Simulation summary

We ran hybrid DFT (HSE06) on Tl₂Ba₃N₄ [Pnna, No. 52] and found that its calculated band gap is 1.51 eV. We ran hybrid DFT (HSE06) on Na₂ZnBr₄ [Pnma, No. 62] and found that its calculated band gap is 5.13 eV. We ran hybrid DFT (HSE06) on KNbO3 [R3m] and found that its calculated band gap is 3.94 eV. We ran hybrid DFT (HSE06) on Sn₂O₃ [P2₁/c, No. 14] and found that its calculated band gap is 2.59 eV. We ran hybrid DFT (HSE06) on LiBePdBr5 [Pm] and found that its calculated band gap is 2.14 eV. When K₂AgPBr₆ [R3̄, No. 148] is calculated with hybrid DFT (HSE06), the calculated band gap is 1.47 eV. When Li₂TiS₃ [Fddd, No. 70] is calculated with DD-r2SCANH, the calculated band gap is 1.61 eV. When RbNb₄O₆ [P4/mmm, No. 123] is calculated with DFT (r2SCAN), the calculated band gap is 0.00 eV. We ran hybrid DFT (HSE06) on Cs₂BiBr₅ [Pnma, No. 62] and found that its calculated band gap is 3.88 eV. We ran DFT (r2SCAN) on LaCuAl₄Ge₂ [R3̄m, No. 166] and found that its calculated band gap is 0.00 eV. We ran G0W0 with spin-orbit coupling on CsAuTe [Pmma, No. 51] and found that its calculated band gap is 2.25 eV. When Bi₂ScAlO₆ [R3, No. 146] is calculated with hybrid DFT (HSE06), the calculated band gap is 4.28 eV. When NaZnP [P4/nmm, No. 129] is calculated with hybrid DFT (HSE06), the calculated band gap is 1.81 eV. When CaZnO₂ [P4/mmm, No. 123] is calculated with hybrid DFT (HSE06), the calculated band gap is 0.80 eV. When Tc₄O₁₁F₆ [P1̄, No. 2] is calculated with hybrid DFT (HSE06), the calculated band gap is 2.28 eV. When NaInGeTe₄ [I4̄, No. 82] is calculated with hybrid DFT (HSE06), the calculated band gap is 1.57 eV. When SrReN₃ [R3c, No. 161] is calculated with hybrid DFT (HSE06), the calculated band gap is 1.45 eV. When BaCdSbH [P3m1, No. 156] is calculated with G0W0 with spin-orbit coupling, the calculated band gap is 1.57 eV. When CaMgCdBr₆ [P312, No. 149] is calculated with hybrid DFT (HSE06), the calculated band gap is 4.61 eV. When Rb₂TeBr₄ [P4/mmm, No. 123] is calculated with hybrid DFT (HSE06), the calculated band gap is 1.97 eV. When hexagonal BaTiSe₃ is calculated with rev-vdW-DF2, the calculated band gap is 0.00 eV. Measurements on it find a band gap of 0.2 eV (polarised FTIR transmission). We ran DD-r2SCANH with spin-orbit coupling on KInO₂ [R3̄m, No. 166] and found that its calculated band gap is 5.04 eV. When YScSb2 [R-3m] is calculated with DFT (r2SCAN), the calculated band gap is 0.00 eV. When TlAsF₆ [R3̄, No. 148] is calculated with DFT (r2SCAN), the calculated band gap is 5.45 eV. We ran hybrid DFT (HSE06) on In2ZrBr6 [I4/m] and found that its calculated band gap is 2.98 eV. When NaY(TeO₃)₂ [P2₁/c, No. 14] is calculated with hybrid DFT (HSE06), the calculated band gap is 4.55 eV. When ordered TlI₀.₂₅Cl₀.₇₅ [Im3̄m, No. 229] is calculated with r2SCAN+rVV10, the calculated band gap is 1.91 eV. We ran DD-r2SCANH with spin-orbit coupling on PtGa₂Se₄ [I4/m, No. 87] and found that its calculated band gap is 2.68 eV. When Ca3AsN [Pm-3m] is calculated with hybrid DFT (HSE06), the calculated band gap is 1.50 eV. When double perovskite Ba2YSbO6 [Fm-3m] is calculated with hybrid DFT (HSE06), the calculated band gap is 5.73 eV. We ran DFT (r2SCAN) on BaGaO(BO₃) [P3, No. 143] and found that its calculated band gap is 3.93 eV. We ran hybrid DFT (HSE06) on Cu2CrSnS4 [I-42m] and found that its calculated band gap is 1.19 eV.